When unstrained SiC (8H, P63mc) is measured, the band gap is 2.86 eV (indirect, exciton gap). HSE06@PBE predicts that 8H-SiC in P63mc (+1.5% biaxial strain in the (0001) plane) has a theoretical band gap of 2.64 eV.
PBE gives CoIr in #6 (biaxial ε_∥ = -3%, (010) plane) a density of states within about 0.2 eV of the Fermi level of 1.278 states/eV per atom, a spin polarisation near the Fermi level of -12.81 %, a largest spin moment on one atom of 1.563 μB, an energy relative to the unstrained cell of 41.12 meV/atom and a mean in-plane stress, positive in tension of -17.80 GPa.
PBEsol gives AuInSbCl in R3m (at 1.5 GPa) a volume of 24.9 Å³ per atom.
PBE gives O6SnSr2Zr in #127 a theoretical smallest direct gap of 2.702 eV.
PBE gives ordered Ba0.5Sr0.5RuO3 in #38 (under uniaxial strain of +1.5% in the [100] direction, other dimensions fixed) a density of states within about 0.2 eV of the Fermi level of 0.640 states/eV per atom, a spin polarisation near the Fermi level of -7.30 %, a largest spin moment on one atom of 0.266 μB, an energy relative to the unstrained cell of 2.848 meV/atom and a uniaxial stress, positive in tension of 4.577 GPa.
PBEsol gives SnGe3Si2N8 in Pm (+1% biaxial strain in the (001) plane) a mean electron effective mass of 0.30 electron masses.
PBEsol predicts that Bi2ClO4Y in #123 has a bulk modulus of 77 GPa.
r2SCAN gives Co3W in #221 a net magnetic moment of 0.25 μB per atom.
In the lab, As2CaPd2 (I4/mmm) shows a = 4.282, c = 10.088 Å (ThCr2Si2-type, collapsed tetragonal, powder XRD). PBE predicts that As2CaPd2 in #139 has a lattice constant a of 4.357 Å, a lattice constant c of 10.26 Å, a density of 6.869 g/cm³ and a mean distance to the nearest neighbour of 2.681 Å.
MACE-MPA-0 (machine-learned potential) gives ordered Zr0.5Ti0.5Si in #31 (biaxial ε_∥ = -0.8%, (001) plane) a volume of 16.0 Å³ per atom.
In experiments on LaAs (Fm-3m), the volume is 29.09 Å³/atom (diffraction). SevenNet-0 (machine-learned potential) gives rock-salt lanthanum arsenide in #225 a volume of 29.5 Å³ per atom.
Experiment gives unstrained YZn (Pm-3m) a C11 of 94 GPa, a C12 of 46.5 GPa (single crystal, single-crystal measurement) and a C44 of 47.3 GPa (single crystal, single-crystal measurement). PET-OMat-S (machine-learned potential) predicts that YZn in #221 (at the lattice parameters of YCu) has a shear modulus (Hill average) of 38.38 GPa, a Young's modulus (Hill average) of 99.40 GPa, an elastic constant C11 of 114.4 GPa, an elastic constant C12 of 64.14 GPa, an elastic constant C44 of 51.00 GPa and a Poisson's ratio (Hill average) of 0.295.